Computed values

HSE06@PBE run on MgZnSi2S6 in P1, 1 + 1 superlattice finished: calculated E_gap = 3.7 eV
rev-vdW-DF2 run on BSb, two-dimensional (2D) nanosheet, two layers, turned 180°, Sb over Sb finished: calculated E_gap = 0.0 eV
PBE+D3(BJ) run on InGaSe2, sheet, two layers, parallel, Se over Ga finished: calculated E_gap = 1.0 eV
AM05 run on ferroelectric LiTaO3 in R3c finished: calculated E_gap = 3.7 eV; vs experiment: band gap = 4.71 eV (UV absorption edge)